Calculated properties

Task: estimate the optB88-vdW result for a neutral vacant zirconium site (VZr) (site 1 of 2) in ScSe₈Zr₄ (space group R3̄m, #166) (26-atom cell, from the pure elements) (remark: doubtful: it includes the strain energy of another functional's geometry).
Answer: E_f 1.99 eV

Q: What does r2SCAN meta-GGA give for a neutral vacant nitrogen site (VN) (next to 3 Ge and 1 Hf) in Ge₅HfN₈ (space group R3̄m, #166) (28-atom cell)?
A: The average nearest-neighbor outward relaxation at the defect site is -0.029 Å and the largest displacement of a host atom is 0.234 Å.

Task: estimate the HSE06 hybrid DFT result for Hf substituting for Zn in Cu2ZnGeTe4 (space group I-4) (1 in 4).
Answer: calculated largest gap near E_F 0.341 eV and calculated electronic gap between occupied and empty levels 0.000 eV

Task: estimate the HSE06 hybrid DFT result for neutral antisite cobalt on the iridium sublattice (CoIr) in CoIr₂Ti₄ (space group R3̄m, #166) (28-atom cell) (remark: doubtful).
Answer: net spin magnetisation per cell 3.495 μB

Q: What does DFT (PBEsol) give for a neutral vacant cobalt site (VCo) (next to 10 Co and 2 Ni) in Co₈Ni (space group I4/mmm, #139) (27-atom cell)?
A: The N(E) within ~0.4 eV of E_F is 1.141 states/eV per atom, the near-E_F spin polarization is -63.48 %, the net spin magnetisation per cell is 40.02 μB and the highest spin moment of any atom is 1.764 μB.

Task: estimate the DFT (PBEsol) result for the Ni₃Si₄Ti₂(112̄0) surface (space group P3̄m1, #164) (7.6 Å film).
Answer: surface energy γ 1.93 J m-2

Task: estimate the DFT (PBEsol) result for a neutral fluorine interstitial defect (Fᵢ) in CeO₆Ti₂ (space group P3̄1m, #162) (27-atom cell).
Answer: largest displacement of a host atom 1.345 Å

Task: estimate the PET-OMat-S (machine-learned potential) result for Au₂BiSr₂ (space group Cmmm, #65).
Answer: lowest zone-center optical phonon frequency (negative if imaginary) 45.48 1/cm

Q: What does DFT (PBEsol) give for Br₅Cs₂NbS (space group I4mm, #107)?
A: The calculated largest gap near E_F is 1.261 eV and the calculated electronic gap between occupied and empty levels is 1.261 eV.

Task: estimate the PET-OMat-S (machine-learned potential) result for AlFe₂ (space group I4/mmm, #139).
Answer: lowest zone-center optical phonon frequency (negative if imaginary) 232.8 1/cm

Q: What does HSE06 hybrid DFT give for a zirconium-for-hafnium substitution (ZrHf) in Cr₃Hf₂W (space group R3̄m, #166) (12.5% Zr)?
A: The N(E) within ~0.4 eV of E_F is 0.444 states/eV per atom.

Q: What does HSE06 hybrid DFT give for a neutral Ag vacancy (site 2 of 4) in Ag9Al2Sn (space group P4/mmm) (24-atom cell)?
A: The N(E) within ~0.4 eV of E_F is 0.274 states/eV per atom.

Q: What does HSE06 hybrid DFT give for AgGaSTe (space group Cc, #9)?
A: The shortest interatomic distance is 2.316 Å.

Q: What does PBEsol+SOC give for the C₂UV(100) surface (space group Pnma, #62) (5.5 Å film)?
A: The surface energy γ is 3.40 J m-2.

Task: estimate the HSE06 hybrid DFT result for the Ca₃Ga₃PtSn₂(101̄0) surface (space group P6̄2m, #189) (18.7 Å film).
Answer: N(E) within ~0.2 eV of E_F 0.365 states/eV per atom

Q: What does r2SCAN meta-GGA give for an iron-for-vanadium substitution (Fe_{V}) in MgO₃V (space group Cmcm, #63) (1 in 8)?
A: The net spin magnetisation per cell is 11 μB and the highest spin moment of any atom is 3.695 μB.

Q: What does r2SCAN+D3(BJ) give for a 2D form of 1T-palladium diselenide (space group P3̄m1, #164) (2 layers)?
A: The work function is 5.14 eV.
Measurements on PdSe2 (puckered pentagonal layered, Pbca) find a work function of 4.88 eV (film, 20 layers, Kelvin probe force microscopy).

Q: What does DFT (PBEsol) give for OSiTi₃ (space group Cmcm, #63)?
A: The volume is 12.7 Å^3/atom.

Q: What does HSE06 hybrid DFT give for a manganese-for-silver substitution (MnAg) (site 1 of 2) in Ag₂BeSe₄Si (space group I4̄, #82) (25% Mn) (remark: doubtful: the moment doesn't fit the electron count, so bands are partly filled on this k-mesh)?
A: The calculated largest gap near E_F is 2.046 eV, the calculated electronic gap between occupied and empty levels is 0.000 eV, the net spin magnetisation per cell is 4.25 μB and the highest spin moment of any atom is 4.314 μB.

Task: estimate the DFT-LDA result for the BaCu₂S₂(001) surface (space group Pnma, #62) (20.4 Å film) (remark: doubtful: it includes the strain energy of another functional's geometry).
Answer: surface energy γ 0.98 J m-2

Q: What does HSE06+D3(BJ) give for a boron-for-gallium substitution (BGa) in hexagonal gallium(II) sulfide (1 in 16)?
A: The calculated largest gap near E_F is 2.098 eV and the calculated electronic gap between occupied and empty levels is 2.098 eV.
Experimentally, undoped GaS (P63/mmc) has a band gap of 2.5 eV.

Task: estimate the optPBE-vdW result for CCrMoSi₂Y₂ (space group Cm, #8) (remark: doubtful: it includes the strain energy of another functional's geometry).
Answer: formation enthalpy -0.61 eV per atom

Q: What does DFT (PBEsol) give for a sheet of CaPS3?
A: The electron affinity (EA) is 4.33 eV.

Q: What does OFR2 give for a carbon-for-nitrogen substitution (CN) (site 7 of 8) in Hf₆N₈NbZr (space group P3m1, #156) (12.5% C)?
A: The N(E) within ~0.4 eV of E_F is 0.257 states/eV per atom.